KLi2F3 in Immm, +1.6% biaxial strain in the (010) plane, other dimensions held; HSE; mean NN distance 2.065 Å; minimum first-shell coordination distance d_min of K 2.687 Å; longest center-to-vertex distance in the K coordination polyhedron 3.529 Å
CaCo2SiPb in I4mm; GGA-PBEsol; E_f -0.29 eV/atom
cubic InTlCs₂F₆ in #225; r²SCAN; calculated smallest valence-to-conduction band gap at the same k-point 5.064 eV
Y3AuZn2 in P-3m1; MACE-MPA-0 (machine-learned potential); Voigt–Reuss–Hill shear modulus 31.07 GPa; Young's modulus (Voigt–Reuss–Hill average) 80.30 GPa; single-crystal elastic constant C11 110.9 GPa; single-crystal elastic constant C12 44.36 GPa; single-crystal elastic constant C13 40.07 GPa; single-crystal elastic constant C33 109.1 GPa
GaAl2N3 in I4/mmm, +1.6% biaxial strain in the (001) plane, other dimensions held; Hartree-Fock; calculated smallest valence-to-conduction band gap at the same k-point 12.57 eV [expt.: GaAl2N3 (alloy, P63mc): band gap 4.87 eV (film, optical transmittance and reflectance)]
trigonal Ba₃SeTe₂ in #164; PET-MAD-S 1.6 (machine-learned potential); E_f -2.24 eV/atom
ScV2N3 in Immm; GGA-PBEsol; minimum optical phonon frequency ω_min at the Γ point (imaginary modes negative) 107.4 cm-1
rhombohedral Sb₃GaAlN₅ in #160; SCAN+rVV10; electronic density of states near the Fermi level (within about 0.2 eV) 0.264 states/eV per atom
tetragonal Pd₃Ti in #139; GGA-PBEsol (remark: doubtful: it relaxed to a cell whose proportions differ from the given one's by over 8%); mean atomic volume 14.5 Å³/atom [expt.: Pd3Ti (Pm-3m): volume 13.94 Å³/atom (diffraction)]
orthorhombic HfGeO₄ in #65; r²SCAN; electron effective mass m* 0.37 m₀
ScSb3Ga4O12 in P2; r²SCAN; mean atomic volume 13.0 Å³/atom
Mg4GeSe3S2 in Cm; GGA-PBEsol; hole conductivity effective mass (directional harmonic mean) 0.197 m₀; Voigt–Reuss–Hill shear modulus 44.60 GPa; Young's modulus (Voigt–Reuss–Hill average) 110.0 GPa; maximum phonon frequency at Γ (simulation cell) 265.6 cm-1; enthalpy of mixing ΔH_mix from the I4 end members Mg₄GeS₅ and Mg₄GeSe₅ 9.359 meV atom⁻¹; ν_VRH 0.234